Calculated properties

crystal & symmetry & case & functional & result & experiment \\
\hline
zinc orthogermanate & Cmmm & - & PBEsol & volume 10.4 Å³/atom & Zn2GeO4 (R-3): volume = 13.41 Å³/atom (diffraction) \\
As$_4$Ge$_4$NbTaTi$_2$ & I4mm & - & r2SCAN+SOC & volume 16.8 Å³/atom & - \\
GeLi$_2$Se$_3$ & Imm2 & - & SG4 & lowest optical phonon at the zone centre (negative if imaginary) 40.26 cm⁻¹ & - \\
thortveitite-type scandium digermanate & C2/m & (100) plane strained biaxially by +1.5% & DD-RSH-CAM & calculated smallest direct gap 8.060 eV & - \\